Task: estimate the PBEsol result for K2Te (Fm-3m) (remark: without LO-TO splitting).
Answer: highest zone-center phonon frequency 112 cm-1

Task: estimate the PBEsol result for CuGaS2 (R-3m, rhombohedral) (remark: without LO-TO splitting).
Answer: highest zone-center phonon frequency 432 cm-1
In the lab, CuGaS2 (chalcopyrite, I-42d) shows a highest zone-centre phonon of 372 cm⁻¹ (Raman spectroscopy).

Task: estimate the PBE result for ZrOs (Pm-3m) (remark: without LO-TO splitting).
Answer: highest zone-center phonon frequency 183 cm-1

Task: estimate the PBEsol result for YScGa2N4 (P4mm, tetragonal) (remark: without LO-TO splitting).
Answer: highest zone-center phonon frequency 768 cm-1

Task: estimate the LDA result for gamma-VH2 (Fm-3m) (remark: without LO-TO splitting).
Answer: highest zone-center phonon frequency 1409 cm-1

Q: What does PBEsol give for ordered Ga0.5Al0.5N (P4/mmm, tetragonal) (remark: without LO-TO splitting)?
A: The highest zone-center phonon frequency is 642 cm-1.

Q: What does PBEsol give for NaZnGe (P4/nmm) (remark: without LO-TO splitting)?
A: The highest zone-center phonon frequency is 196 cm-1.

Task: estimate the r2SCAN result for hcp Y (P63/mmc) (remark: without LO-TO splitting).
Answer: highest zone-center phonon frequency 158 cm-1

Q: What does PET-OMAD-S (machine-learned potential) give for ordered AlAs0.75Sb0.25 (I-42m, tetragonal) (remark: without LO-TO splitting)?
A: The highest zone-center phonon frequency is 361 cm-1.

Task: estimate the PET-MAD-S 1.6 (machine-learned potential) result for Al3P2As (I-4m2, tetragonal) (remark: without LO-TO splitting).
Answer: highest zone-center phonon frequency 444 cm-1

Task: estimate the MACE-MPA-0 (machine-learned potential) result for In2ScN3 (P-3m1, trigonal) (remark: without LO-TO splitting).
Answer: highest zone-center phonon frequency 535 cm-1

Task: estimate the PBEsol result for LaNi2Si2 (I4/mmm, tetragonal) (remark: without LO-TO splitting).
Answer: highest zone-center phonon frequency 341 cm-1